Computed values

DFT-PBEsol gives MnFePdNi5 (P4/mmm) a lattice parameter along the a axis of 3.580 Å, a unit-cell edge length c of 7.075 Å, a theoretical density of 9.354 g/cm³, a mean nearest-neighbour (NN) spacing of 2.467 Å and a mean separation ⟨d⟩ between iron and its 12 closest neighbors of 2.474 Å.
DFT-PBEsol gives an isolated sheet of ZrNCl (zirconium chloronitride) a lattice parameter along the a axis of 3.509 Å, a b lattice parameter of 4.113 Å and a thickness excluding van der Waals radii of 5.609 Å.
DFT-PBEsol gives Fe3Co (Pmma) a lattice parameter along the a axis of 3.975 Å, a b lattice parameter of 2.806 Å, a unit-cell edge length c of 7.975 Å, a theoretical density of 8.456 g/cm³, a mean nearest-neighbour (NN) spacing of 2.431 Å and a minimum interatomic distance of 2.430 Å.
DFT-PBEsol gives Al4PAs2Sb (R3m) a lattice parameter along the a axis of 4.062 Å, a unit-cell edge length c of 39.92 Å, a theoretical density of 3.585 g/cm³, a mean nearest-neighbour (NN) spacing of 2.451 Å and a minimum interatomic distance of 2.375 Å.
DFT-PBEsol gives the point defect I_{Br} in LiH₂OBr (No. 63) (1 in 8) a lattice parameter along the a axis of 8.119 Å, a b lattice parameter of 7.931 Å, a unit-cell edge length c of 7.835 Å, a mean dopant–neighbour distance over the 2 closest atoms of 2.406 Å and a per-atom volume change ΔV/V0 of 2.669 %.
DFT-r2SCAN gives the point defect Cd_{Al} in LuAl₃ (No. 194) (1 in 18) a lattice parameter along the a axis of 6.107 Å, a unit-cell edge length c of 4.619 Å, a mean dopant–neighbour distance over the 12 closest atoms of 2.986 Å and a per-atom volume change ΔV/V0 of 1.195 %.
DFT-PBE gives the point defect Ca_{Y} in CsY₂CAs (No. 99) (under +1% of biaxial strain in the (001) plane (on the ordered crystal's own axes), 8.33% Ca) a lattice parameter along the a axis of 4.844 Å, a unit-cell edge length c of 7.605 Å, a mean dopant–neighbour distance over the 2 closest atoms of 2.639 Å and a per-atom volume change ΔV/V0 of -0.002 %.
DFT-PBEsol gives AuInTe₂ (No. 156) a lattice parameter along the a axis of 4.538 Å, a unit-cell edge length c of 7.342 Å, a theoretical density of 7.191 g/cm³, a mean nearest-neighbour (NN) spacing of 2.744 Å and a minimum interatomic distance of 2.660 Å.
DFT-PBEsol predicts that BaNCSCl (No. 11) has a lattice parameter along the a axis of 5.819 Å, a b lattice parameter of 4.586 Å, a unit-cell edge length c of 8.585 Å, a theoretical density of 3.389 g/cm³, a mean nearest-neighbour (NN) spacing of 1.992 Å and an angle between the a and c axes of the conventional cell of 99.01 degrees. Experiment gives it a = 5.886, b = 4.658, c = 8.644 Å (single crystal, single-crystal X-ray diffraction, on the paper's own axes).
DFT-r2SCAN gives Al substituting for Zn (site 3 of 6) in Zn2SSe (P3m1) (16.7% Al) a lattice parameter along the a axis of 3.971 Å, a unit-cell edge length c of 18.85 Å, a mean dopant–neighbour distance over the 4 closest atoms of 2.376 Å and a per-atom volume change ΔV/V0 of 1.587 %.
DFT-PBE gives TaNbP2 (Imm2) a lattice parameter along the a axis of 3.324 Å, a b lattice parameter of 6.679 Å and a unit-cell edge length c of 5.759 Å.
DFT-PBE predicts that BaTiSi3O9 (P-6c2) has a lattice parameter along the a axis of 6.719 Å and a unit-cell edge length c of 9.890 Å. In the lab, it shows a = 6.643, c = 9.757 Å (benitoite).
DFT-PBEsol predicts that the point defect Hf_{Nb} (site 3 of 3) in TaNb₃P₄ (No. 25) (under -1.2% of biaxial strain in the (010) plane ({100} on the underlying tetragonal axes), 1 in 12) has a lattice parameter along the a axis of 3.274 Å, a b lattice parameter of 3.371 Å, a unit-cell edge length c of 11.14 Å, a mean dopant–neighbour distance over the 6 closest atoms of 2.553 Å and a per-atom volume change ΔV/V0 of 0.481 %.
DFT-r2SCAN gives the point defect Mg_{In} in Sc₂InN₃ (No. 164) (1 in 8) a lattice parameter along the a axis of 3.226 Å, a unit-cell edge length c of 15.59 Å, a mean dopant–neighbour distance over the 6 closest atoms of 2.297 Å and a per-atom volume change ΔV/V0 of -0.683 %.
DFT-PBE predicts that NaScCl₄ (No. 60) has a lattice parameter along the a axis of 6.340 Å, a b lattice parameter of 15.63 Å and a unit-cell edge length c of 6.411 Å. Experiment gives NaScCl4 (Pbcn) a = 6.188, b = 15.543, c = 6.367 Å (diffraction, on the paper's own axes).
DFT-PBEsol predicts that a thin (010)-oriented layer of FeNiB (about 8 Å thick ({100} on the underlying tetragonal axes)) has a lattice parameter along the a axis of 4.187 Å, a b lattice parameter of 4.955 Å, a mean nearest-neighbour (NN) spacing of 2.030 Å and a thickness excluding van der Waals radii of 6.518 Å.
DFT-PBE predicts that Bi substituting for Ti in Sr2TiSnO6 (I4/m) (1 in 4) has a lattice parameter along the a axis of 5.750 Å, a unit-cell edge length c of 8.131 Å, a mean dopant–neighbour distance over the 6 closest atoms of 2.182 Å and a per-atom volume change ΔV/V0 of 3.886 %.
DFT-PBE gives the point defect Sb_{Pb} in Pb₂HfTiO₆ (No. 99) (1 in 8) a lattice parameter along the a axis of 5.694 Å, a unit-cell edge length c of 4.342 Å, a mean dopant–neighbour distance over the 4 closest atoms of 2.164 Å and a per-atom volume change ΔV/V0 of 0.290 %.
DFT-PBEsol predicts that the point defect In_{Al} (site 1 of 4) in NaZrAl₄ (No. 6) (1 in 16) has a lattice parameter along the a axis of 5.127 Å, a b lattice parameter of 2.990 Å, a unit-cell edge length c of 7.756 Å, a mean dopant–neighbour distance over the 12 closest atoms of 3.078 Å and a per-atom volume change ΔV/V0 of 1.782 %.
DFT (LDA) predicts that CsPbBr₃ (caesium lead bromide) (No. 140) has a lattice parameter along the a axis of 7.931 Å and a unit-cell edge length c of 11.76 Å.
DFT-PBE predicts that TeO3 (R-3c) has a lattice parameter along the a axis of 5.049 Å and a unit-cell edge length c of 13.23 Å. When it is measured, a = 4.901, c = 13.03 Å (powder X-ray diffraction).
DFT-PBEsol predicts that the point defect Mo_{W} in hP12-tungsten diboride (No. 194) (1 in 16) has a lattice parameter along the a axis of 3.002 Å, a unit-cell edge length c of 13.95 Å, a mean dopant–neighbour distance over the 10 closest atoms of 2.335 Å and a per-atom volume change ΔV/V0 of -0.041 %.
DFT-PBE gives the point defect Sc_{Ti} in TiSi (titanium monosilicide) (No. 65) (1 in 16) a lattice parameter along the a axis of 3.669 Å, a b lattice parameter of 4.217 Å, a unit-cell edge length c of 3.817 Å, a mean dopant–neighbour distance over the 12 closest atoms of 2.825 Å and a per-atom volume change ΔV/V0 of 1.199 %.
DFT-PBEsol predicts that NiAuSn₆Bi₂ (No. 5) has a lattice parameter along the a axis of 6.485 Å, a b lattice parameter of 11.75 Å, a unit-cell edge length c of 6.466 Å and an angle between the a and c axes of the conventional cell of 90.06 degrees.